{"compound": "In3GaS4", "space_group": "Cm", "method": "HSE06@PBE", "calculated Eg (direct) [eV]": 1.560}
{"compound": "cubic BaZrO3", "space_group": "Pm-3m", "system": "started as Amm2", "method": "PBEsol", "atomic volume [Å³/atom]": 14.6, "experimental value": "volume 14.73 Å³/atom (diffraction)"}
{"compound": "TaNbP2", "space_group": "P-6m2", "system": "pressurized to 8 GPa", "method": "r2SCAN+rVV10", "N(E) within ~0.2 eV of EF [states/eV per atom]": 0.145}
{"compound": "Pb3Ti2SiO9", "space_group": "P4/mmm", "system": "pressurized to 5 GPa", "method": "PBEsol", "calculated Eg (direct) [eV]": 1.101}
{"compound": "CrZr3N4", "space_group": "R-3m", "method": "MACE-MPA-0 (machine-learned potential)", "atomic volume [Å³/atom]": 11.3}
{"compound": "HfW3C4", "space_group": "P-43m", "method": "PBE", "density [g/cm3]": 11.87, "average nearest-neighbor distance [Å]": 2.051, "lattice constant a [Å]": 4.775, "mean W-site bond distance (CN = 4) [Å]": 2.033}
{"compound": "Si5Ge3Sn2", "space_group": "R3m", "system": "-1.2% strain applied along the [0001] axis", "method": "r²SCAN", "lattice constant a [Å]": 4.066, "c-axis lattice parameter [Å]": 49.17, "density [g/cm3]": 4.216, "average nearest-neighbor distance [Å]": 2.426, "shortest Si nearest-neighbour distance [Å]": 2.340, "largest Si–ligand distance in the first coordination shell [Å]": 2.568}
{"compound": "LiGaO2", "space_group": "Pna2_1", "system": "-1.5% strain applied along the [010] axis", "method": "GLLB-SC", "calculated bandgap [eV]": 6.09, "experimental value": "LiGaO2 (Pna21): optical gap 5.6 eV (at an unstated temperature, on a sample made by ion exchange)"}
{"compound": "ZrTi3Si4", "space_group": "Pm", "system": "-3.6% uniaxial strain along [100]", "method": "PBEsol", "atomic volume [Å³/atom]": 15.0}
{"compound": "NaZn2Ge2", "space_group": "I4/mmm", "system": "-1% uniaxial strain along [001]", "method": "PBEsol", "N(E) within ~0.2 eV of EF [states/eV per atom]": 0.194, "E_strain [meV atom⁻¹]": 0.792, "applied uniaxial stress (σ > 0 for tension) [GPa]": -1.189}
{"compound": "Ga2AlPAs2", "space_group": "Imm2", "system": "(001)-plane biaxial strain: +0.5%", "method": "RPBE", "directionally averaged hole effective mass (harmonic mean) [mₑ]": 0.167, "E_strain [meV atom⁻¹]": 0.406, "direction-averaged in-plane stress σip (positive for tension) [GPa]": 0.548}
{"compound": "MnP-type PtGe", "space_group": "Pnma", "method": "LDA", "N(E) within ~0.2 eV of EF [states/eV per atom]": 0.246}
{"compound": "cubic diamond (C)", "system": "(111)-plane biaxial strain: -0.5%", "method": "non-SCC DFTB (tight binding)", "atomic volume [Å³/atom]": 5.6, "experimental value": "unstrained C (Fd-3m): volume 5.67 Å³/atom (313 K, diffraction)"}
{"compound": "VMoSi4", "space_group": "Cmmm", "method": "r²SCAN", "ΔHf [eV per atom]": -0.42}
{"compound": "Nb2AsP", "space_group": "Pc", "method": "r2SCAN+rVV10", "calculated bandgap [eV]": 0.00}
{"compound": "La4FeCo3Si4", "space_group": "I-42m", "method": "PBEsol", "ΔHf [eV per atom]": -0.70}
{"compound": "CdMnAsCl", "space_group": "R3m", "method": "PBE", "remark": "not the ground state", "atomic volume [Å³/atom]": 27.7}
{"compound": "BaCaTi2O6", "space_group": "P4/mmm", "method": "r²SCAN", "calculated bandgap [eV]": 2.25}
{"compound": "Ga4As3Bi", "space_group": "Pmm2", "system": "(001)-plane biaxial strain: -0.75%", "method": "SevenNet-0 (machine-learned potential)", "atomic volume [Å³/atom]": 25.6}
{"compound": "TaNbN2", "space_group": "Imm2", "method": "PET-MAD-S 1.6 (machine-learned potential)", "atomic volume [Å³/atom]": 10.8}
{"compound": "Ba2AlTaO6", "space_group": "P4/mmm", "system": "+5.4% shear strain between [100] and [001]", "method": "PBE", "remark": "doubtful", "conduction-band effective mass [mₑ]": 0.43}
{"compound": "VSnS4", "space_group": "Cmmm", "system": "pressurized to 2 GPa", "method": "LDA", "total magnetic moment per atom [Bohr magnetons per atom]": 0.15}
{"compound": "HfSnS4", "space_group": "P-3m1", "system": "-0.8% strain applied along the [11-20] axis", "method": "rev-vdW-DF2", "remark": "doubtful", "conduction-band effective mass [mₑ]": 0.44}
{"compound": "NbTiSi4", "space_group": "C2/m", "system": "(001)-plane biaxial strain: -0.75%", "method": "PET-OMat-S (machine-learned potential)", "atomic volume [Å³/atom]": 14.6}